## trigonal TiO2 (P3221)
PBE0 results
calculated band gap: 5.63 eV
expt.: TiO2 (phase not stated): band gap 3.15 eV (approximate)

## hexagonal NbWTe4 (P-6m2)
optB88-vdW results
ΔEf: -0.26 eV per atom

## rock-salt NaF (Fm-3m), +2% biaxial strain in the (001) plane, other dimensions held
HSE06@PBE results
calculated lowest direct bandgap: 8.489 eV
expt.: unstrained NaF (Fm-3m): band gap 11.5 eV

## orthorhombic OsB2 (Pmmn)
PBEsol results
mean density of states in a window of roughly ±0.4 eV centred on EF: 0.221 states/eV per atom

## tetragonal ZnCdSnO3 (P4mm)
HSE06 results
calculated lowest direct bandgap: 1.391 eV

## GaAlN2 (P3m1), +1.5% uniaxial strain along [1-100], other dimensions held
PBEsol results
average nearest-neighbor distance: 1.917 Å
distance from aluminum to the closest atom in its first coordination shell: 1.905 Å
maximum first-shell bond length around aluminum: 1.921 Å

## rock-salt NaCl, pressurized to 3 GPa
revPBE results
volume: 22.1 Å³ per atom
expt.: NaCl (Fm-3m) at ambient pressure: volume 21.99 Å³/atom (293 K, diffraction)

## hexagonal MgSn4O5 (P63mc)
SevenNet-l3i5 (machine-learned potential) results
remark: doubtful: it relaxed to a cell whose proportions differ from the given one's by over 8%
ΔEf: -1.28 eV per atom